Simulation summary

According to HSE06, SrMg2Pt (R3m) has a calculated band-gap energy of 0.00 eV.
According to GW (G0W0@PBEsol), CsLiMgO2 (C2/m) has a calculated band-gap energy of 5.33 eV.
According to optB88-vdW, B7N4Sb3 (I-4m2, tetragonal) has a calculated band-gap energy of 0.00 eV.
According to HSE06, SiO2 (C2, monoclinic) (uniaxially strained by +1.5% along [100]) has a calculated band-gap energy of 7.50 eV. Experimentally, unstrained SiO2 (amorphous, fused silica) has a band gap of 9.0 eV (298 K).
According to HSEsol, paraguanajuatite (Bi2Se3) (under uniaxial strain of -4.5% in the [0001] direction, other dimensions fixed) has a calculated band-gap energy of 0.45 eV. As measured, unstrained Bi2Se3 (tetradymite, R-3m) has a band gap of 0.27 eV (298 K).
At the HISS level, Ti4GaC2P (P-6m2, hexagonal) shows a calculated band-gap energy of 0.00 eV.
At the WC level, CdSnSiO5 (C2/c, monoclinic) (uniaxially strained by -1.6% along [001]) shows a calculated band-gap energy of 2.33 eV.
At the SOGGA11 level, AlVO4 (C2/m, monoclinic) shows a calculated band-gap energy of 2.79 eV.
According to rev-vdW-DF2, GaSe (P6_3/mmc, hexagonal) (initial structure: NiAs type) has a calculated band-gap energy of 0.00 eV. Measurements on GaSe (phase not stated) find a band gap of 2.1 eV (indirect).
At the PBEsol+D3(BJ) level, In3Al2P4N (Imm2) shows a calculated band-gap energy of 0.69 eV.
At the MS2 level, Ca4SeTe3 (Cmmm, orthorhombic) shows a calculated band-gap energy of 1.91 eV.
According to HISS, CsRbSc2O4 (P-6m2, hexagonal) has a calculated band-gap energy of 4.80 eV.
According to PBEsol, AgAlTe2 (P-4m2) has a calculated band-gap energy of 0.54 eV. In experiments on AgAlTe2 (I-42d), the band gap is 2.27 eV.
According to r2SCAN, InGa3N3As (Cm, monoclinic) (+2% (010) biaxial strain) has a calculated band-gap energy of 0.00 eV.
At the HSE06 level, beta-BeO (uniaxially strained by -2% along [110]) shows a calculated band-gap energy of 9.23 eV. Experimentally, unstrained BeO (wurtzite, P63mc) has a band gap of 10.6 eV.
According to GW (G0W0@r2SCAN), K4IClBr2 (I-4, tetragonal) (+0.75% (001) biaxial strain) has a calculated band-gap energy of 6.81 eV.
According to LDA, Na2Li2SnO4 (C2/m, monoclinic) has a calculated band-gap energy of 2.17 eV.
According to r2SCAN, Mg2SnGeO6 (C2/m, monoclinic) has a calculated band-gap energy of 3.18 eV.
At the GLLB-SC level, MgCN2 (R-3m, rhombohedral) (uniaxially strained by -2% along [11-20]) shows a calculated band-gap energy of 6.03 eV.
According to PBEsol, Mg2PtPd (P4/mmm) has a calculated band-gap energy of 0.00 eV.
At the HSE06 level, Cs4AuI2Cl (P2/m, monoclinic) shows a calculated band-gap energy of 4.04 eV.
According to HSE06, Bi2O2S (Pnnm, orthorhombic) (under uniaxial strain of +1% in the [001] direction, other dimensions fixed) has a calculated band-gap energy of 1.62 eV.
According to PBEsol, Al5N3As2 (Cm, monoclinic) has a calculated band-gap energy of 0.00 eV.
At the HISS level, Ba3GeN (Pm-3m, cubic) (using the Ba3SnN cell parameters) shows a calculated band-gap energy of 0.00 eV.
According to r2SCAN, CaGeF4 (Amm2, orthorhombic) has a calculated band-gap energy of 4.33 eV.
According to PBEsol, Ba2Y2AsP (Imma) (on the lattice of Ba2Sc2AsP) has a calculated band-gap energy of 0.00 eV.
At the SCAN+rVV10 level, Cs2AuCl (R3m) shows a calculated band-gap energy of 3.25 eV.
According to rVV10, ScBiSb2Se2Te4 (Pm, monoclinic) has a calculated band-gap energy of 0.56 eV.
At the PBEsol level, YNiInSi2 (I-4m2, tetragonal) shows a calculated band-gap energy of 0.00 eV.
At the SG4 level, AgTaWMo (Cmm2, orthorhombic) shows a calculated band-gap energy of 0.00 eV.
According to PBEsol, SrIn2P2 (R-3m) has a calculated band-gap energy of 0.20 eV.
According to r2SCAN50, CdGe2SeTe2 (P3m1) (remark: doubtful: the k-mesh, or the interpolation on it, may be too coarse) has a calculated band-gap energy of 1.97 eV.